When MgCu2 (Fd-3m) is measured, the volume is 14.42 Å³/atom (diffraction). When MgCu2 (Fd-3m) is calculated with MS2, the average volume per atom is 14 A^3/atom.
We ran vdW-DF-cx on chalcopyrite copper gallium telluride (I-42d) and found that its average volume per atom is 27 A^3/atom.
Measurements on V2O3 (R-3c) find a volume of 9.91 Å³/atom (diffraction). When corundum-type vanadium(III) oxide is calculated with HSE06+D3, the average volume per atom is 10 A^3/atom.
When TmTe (Fm-3m) is measured, the volume is 31.82 Å³/atom (diffraction). We ran HSE06 on rock-salt thulium monotelluride (4f electrons treated as valence) and found that its average volume per atom is 33 A^3/atom.
Experiment gives ZrCo (Pm-3m) a volume of 16.29 Å³/atom (diffraction). When CsCl-type zirconium cobalt is calculated with PET-OMATPES (a learned potential that was trained on r²SCAN), at its own relaxed structure and not DFT's, the average volume per atom is 17 A^3/atom.
Experiment gives Tl3AsSe3 (R3m) a volume of 28.50 Å³/atom (diffraction). We ran r2SCAN on thallium arsenic selenide (Tl<sub>3</sub>AsSe<sub>3</sub>) (R3m) and found that its average volume per atom is 30 A^3/atom.
Experiment gives CaIrO3 (Cmcm) a volume of 11.34 Å³/atom (diffraction). We ran PBE on CaIrO3 (Cmcm) and found that its average volume per atom is 12 A^3/atom.
As measured, Tb4GaSbS9 (Aea2) has a volume of 21.94 Å³/atom (293 K, diffraction). We ran PBE on Tb<sub>4</sub>GaSbS<sub>9</sub> (Aea2) and found that its average volume per atom is 22 A^3/atom.
When SiS2 (Ibam) is measured, the volume is 24.96 Å³/atom (diffraction). We ran PBE on orthorhombic silicon disulfide and found that its average volume per atom is 33 A^3/atom.
When Ni3B (Pnma) is measured, the volume is 9.48 Å³/atom (293 K, diffraction). When Ni3B (Pnma) is calculated with BLYP, the average volume per atom is 10 A^3/atom.
Measurements on TiH2 (Fm-3m) find a volume of 7.42 Å³/atom (diffraction). We ran BLYP on δ-TiH2 (Fm-3m) and found that its average volume per atom is 7 A^3/atom.
In experiments on SbI3 (R-3), the volume is 42.20 Å³/atom (diffraction). When rhombohedral antimony triiodide is calculated with HSE06, the average volume per atom is 51 A^3/atom.
Measurements on NaGe3P3 (Pmc21) find a volume of 22.51 Å³/atom (93 K, diffraction). When NaGe<sub>3</sub>P<sub>3</sub> (Pmc2<sub>1</sub>) is calculated with PBE+D3, the average volume per atom is 22 A^3/atom.
In the lab, CsSnCl3 (Pm-3m) shows a volume of 33.35 Å³/atom (diffraction). When cubic CsSnCl3 (Pm-3m) is calculated with BEEF-vdW, the average volume per atom is 37 A^3/atom.
Measurements on ZrIr (Pm-3m) find a volume of 18.26 Å³/atom (diffraction). We ran PET-MAD (a learned potential that was trained on r²SCAN), at its own relaxed structure and not DFT's on ZrIr (Pm-3m) and found that its average volume per atom is 18 A^3/atom.
When UB4 (P4/mbm) is measured, the volume is 9.97 Å³/atom (diffraction). When UB4 (P4/mbm) is calculated with vdW-DF3-opt2, the average volume per atom is 10 A^3/atom.
Measurements on BaSe (Fm-3m) find a volume of 35.94 Å³/atom (diffraction). We ran AM05 on rock-salt barium selenide and found that its average volume per atom is 36 A^3/atom.
Measurements on HfRu (Pm-3m) find a volume of 16.77 Å³/atom (diffraction). We ran MS2 on B2 HfRu and found that its average volume per atom is 17 A^3/atom.
In the lab, PtSi (Pnma) shows a volume of 14.95 Å³/atom (diffraction). When MnP-type platinum silicide is calculated with vdW-DF-cx, the average volume per atom is 15 A^3/atom.
In experiments on CaNb2O6 (Pbcn), the volume is 12.41 Å³/atom (diffraction). We ran PET-OMat (a learned potential that was trained on PBE), at its own relaxed structure and not DFT's on columbite-type calcium metaniobate and found that its average volume per atom is 13 A^3/atom.
We ran LAK on yttrium tritelluride (YTe<sub>3</sub>) (Cmcm) and found that its average volume per atom is 32 A^3/atom.
In experiments on Cs2SnP2Se6 (P21/c), the volume is 32.97 Å³/atom (293 K, diffraction). We ran PBE0 on Cs2SnP2Se6 (P21/c) and found that its average volume per atom is 36 A^3/atom.
When MnB (Pnma) is measured, the volume is 8.58 Å³/atom (diffraction). We ran revPBE on FeB-type manganese monoboride and found that its average volume per atom is 8 A^3/atom.
In experiments on KNbO3 (P4mm), the volume is 12.98 Å³/atom (diffraction). When cubic perovskite potassium niobate is calculated with vdW-DF2, the average volume per atom is 14 A^3/atom.
In experiments on LiB3O5 (Pna21), the volume is 8.98 Å³/atom (123 K, diffraction). When LBO (lithium triborate) (Pna2<sub>1</sub>) is calculated with r²SCAN+rVV10, the average volume per atom is 9 A^3/atom.
In experiments on PdSn2 (I41/acd), the volume is 21.37 Å³/atom (diffraction). We ran PBE on alpha-PdSn<sub>2</sub> and found that its average volume per atom is 22 A^3/atom.
When PbVO3Cl (Pnma) is calculated with revTPSS, the average volume per atom is 16 A^3/atom.
We ran r²SCAN0 on aluminum molybdate (Al<sub>2</sub>Mo<sub>3</sub>O<sub>12</sub>) (P2<sub>1</sub>/c) and found that its average volume per atom is 15 A^3/atom.
We ran LAK on cubic Cs<sub>2</sub>KMnF<sub>6</sub> and found that its average volume per atom is 18 A^3/atom.
In the lab, CdP2 (P43212) shows a volume of 23.04 Å³/atom (diffraction). When β-CdP2 (P43212) is calculated with RPBE, the average volume per atom is 25 A^3/atom.
Experimentally, Th3N4 (R-3m) has a volume of 16.94 Å³/atom (diffraction). When thorium(IV) nitride (Th<sub>3</sub>N<sub>4</sub>) (R-3m) is calculated with MACE-MPA-0 (a learned potential that was trained on PBE), at its own relaxed structure and not DFT's, the average volume per atom is 17 A^3/atom.
When RbCoF3 (Pm-3m) is calculated with MS2, the average volume per atom is 14 A^3/atom.